compound  space group  case  lab value  method  remark  result
orthorhombic CsPbBr3  Pnma  -1.2% uniaxial strain along [100]  -  r²SCANh+SOC  -  theoretical band gap 3.27 eV
C40 chromium disilicide  No. 180  (0001) biaxial strain, ε_∥ = -3%, ε_⊥ = 0  unstrained CrSi2 (P6222): smallest direct gap 0.67 eV (optical absorption)  DD-r²SCANH  -  theoretical smallest direct gap 1.211 eV
ScAlTa2O8  No. 10  -  -  revPBE0  -  theoretical band gap 4.68 eV
Ag2InSnSb2  No. 160  -2.25% strain applied along the [0001] axis  -  PBEsol  -  density of states within about 0.2 eV of the Fermi level 0.394 states/eV per atom; energy relative to the unstrained cell 0.271 meV/atom; uniaxial stress, positive in tension -0.305 GPa
bismuth disulfide  No. 2  -  BiS2 (C2/m): optical gap 1.1 eV (at an unstated temperature, by UV-Vis-NIR spectroscopy)  evGW@r²SCAN  -  theoretical band gap 1.91 eV
AlGaSTe2  No. 9  -  -  PBEsol  -  static permittivity 11.4
HfV2N  No. 129  at the lattice parameters of HfTa2N  -  r2SCAN  doubtful  net moment 0.25 μB/atom
P4Te3  No. 166  -  -  PBEsol  -  density 5.584 g/cm³; mean distance to the nearest neighbour 2.652 Å; lattice constant a 3.808 Å; lattice constant c 35.99 Å; mean distance from the P site to its first shell of neighbours 2.665 Å
SrNiGeZn2  No. 63  -  -  r²SCAN+rVV10  -  energy of formation -0.33 eV/atom
Ba2CaMg6Sb6  No. 162  -  -  r2SCAN  -  hole mass (harmonic mean over directions) 0.260 m_e; highest zone-centre vibration of the computed cell 251.9 cm⁻¹; energy of mixing from CaMg2Sb2 and BaMg2Sb2 in the P-3m1 structure 14.92 meV/atom
Li2TiI6  No. 148  at the lattice parameters of Li2HfI6  -  HSE06+D3  without LO-TO splitting  top optical phonon 274 cm-1
Rb2GeF4Br2  No. 139  +2.25% (100) biaxial strain  -  HSE06+BSE  -  binding energy of the lowest direct exciton 2.190 eV; energy of the lowest bright exciton 4.018 eV; refractive index at 589 nm with excitons 1.675
magnesium sulfide  No. 136  -2% (110) biaxial strain  -  HSE06  -  theoretical band gap 4.53 eV
Sc2Y  No. 191  -  -  vdW-DF-cx  -  density of states within about 0.2 eV of the Fermi level 2.017 states/eV per atom; mean Fermi velocity 2.130 10⁵ m/s; Drude plasma energy (mean over directions) 3.491 eV; Drude plasma energy (in the basal plane) 3.307 eV; Drude plasma energy (along c) 3.833 eV; resistivity times mean free path, ρλ (mean over directions) 10.44 10⁻¹⁶ Ω m²
CsAu2PSe4  I222  at 1.5 GPa  -  GW (G0W0 from r²SCAN)  -  theoretical smallest direct gap 2.438 eV
BeMgSn2As4  No. 121  -  -  BEEF-vdW  without LO-TO splitting  top optical phonon 469 cm-1
KCaBN2  No. 119  -  -  LDA  -  mean electron mass 0.51 m_e
TaNbC  No. 8  -  -  r2SCAN  -  mean distance from Nb to its 3 nearest neighbours 2.194 Å; mean distance from Ta to its 3 nearest neighbours 2.182 Å
Co7In  No. 225  -  -  PBEsol  -  energy of formation 0.20 eV/atom
Au3Cu  Pm-3m  -  -  HSE06  -  mean Fermi velocity 9.668 10⁵ m/s
Ta2NbMoP4  No. 156  -  -  PBEsol  -  density of states within about 0.2 eV of the Fermi level 0.315 states/eV per atom; shear modulus (Hill average) 136.4 GPa; Young's modulus (Hill average) 338.0 GPa; elastic constant C11 320.3 GPa; elastic constant C12 115.3 GPa; elastic constant C13 168.8 GPa
Hf2CrIn  No. 123  +2.4% strain applied along the [100] axis  -  OFR2  -  volume 18.6 Å³/atom
InGeTe2  No. 166  -1% strain applied along the [1-100] axis  -  LDA  -  lowest optical phonon at the zone centre (negative if imaginary) 61.47 cm⁻¹
InB3N2As2  No. 38  -  -  PBEsol  -  density 4.549 g/cm³; mean distance to the nearest neighbour 1.700 Å; lattice constant a 2.763 Å; lattice constant b 9.245 Å; lattice constant c 9.291 Å; mean distance from the N site to its first shell of neighbours 1.859 Å
BaAu  No. 194  -  -  PBEsol  doubtful  resistivity times mean free path, ρλ (in the basal plane) 28.79 10⁻¹⁶ Ω m²
Ti7Mo  No. 123  -  -  HSE06  -  volume 16.8 Å³/atom
ZnPb3S2Se2  No. 25  -  -  PBEsol  without LO-TO splitting  top optical phonon 236 cm-1
selenium disulfide  No. 1  -  -  SCAN+rVV10  -  volume 27.3 Å³/atom
Ag2AlBTeSe3  No. 1  -  -  PBEsol  doubtful  hole mass (harmonic mean over directions) 0.280 m_e
Li2RbPSe3S  No. 8  -  -  r²SCAN+D4  -  mean electronic relative permittivity 4.303; long-wavelength refractive index (mean over directions) 2.074
ScIrGa2  No. 63  under 6 GPa  -  optB88-vdW  -  density of states within about 0.2 eV of the Fermi level 0.599 states/eV per atom
IrCu2Al  No. 139  -  -  PBEsol  -  volume 12.7 Å³/atom